* hexagonal Ge3Mn5 (#193): r2SCAN largest local moment 3.45 μ_B, magnetization 1.597 T, Fermi-level spin polarization magnitude 8 %, FM stabilisation energy against the most favourable competing order 14 meV per magnetic atom; vs observed: ordered moment = 2.82 μB (hexagonal D8_8 (Mn5Si3 type), single crystal, for Mn, 2 K, isothermal dc magnetization), saturation magnetisation = 1.24 T
* hexagonal FeGeSc (#189): r2SCAN largest local moment 2.79 μ_B, magnetization 0.00 T, Fermi-level spin polarization magnitude 0.00 %, FM stabilisation energy against the most favourable competing order -9 meV per magnetic atom; vs observed: ordered moment = 0.53 μB (for Fe, at 4 K, by neutron diffraction, on a single crystal)
* trigonal NiTe2V (#164): r2SCAN largest local moment 2.41 μ_B, magnetization 0.00 T, Fermi-level spin polarization magnitude 0.00 %
* hexagonal Rh3Y7 (#186): r2SCAN largest local moment 0.07 μ_B, magnetization 0.01 T, Fermi-level spin polarization magnitude 8 %
* Np4Ru7Sb6 (Im-3m): r2SCAN largest local moment 3.60 μ_B, magnetization 0.50 T, Fermi-level spin polarization magnitude 59 %, FM stabilisation energy against the most favourable competing order 14 meV per magnetic atom
* tetragonal Ge5La8Rh (#82): r2SCAN (remark: the magnetic order is undecided) largest local moment 0.02 μ_B, magnetization 0.02 T, Fermi-level spin polarization magnitude 1 %
* tetragonal Ga2HV6 (#115): r2SCAN largest local moment 1.28 μ_B, magnetization 0.05 T, Fermi-level spin polarization magnitude 4 %
* tetragonal Ga4ScV2 (#139): r2SCAN largest local moment 1.57 μ_B, magnetization 0.00 T, Fermi-level spin polarization magnitude 0.00 %, FM stabilisation energy against the most favourable competing order -115 meV per magnetic atom
* Ni2Ir (Cmcm): r2SCAN largest local moment 0.80 μ_B, magnetization 0.64 T, Fermi-level spin polarization magnitude 37 %, FM stabilisation energy against the most favourable competing order 4 meV per magnetic atom
* tetragonal La4Sb2Sn (#122): r2SCAN (remark: the magnetic order is undecided) largest local moment 0.16 μ_B, magnetization 0.08 T, Fermi-level spin polarization magnitude 15 %, FM stabilisation energy against the most favourable competing order 1 meV per magnetic atom
* orthorhombic Fe2RbTe3 (#63): r2SCAN largest local moment 3.23 μ_B, magnetization 0.00 T, FM stabilisation energy against the most favourable competing order -336 meV per magnetic atom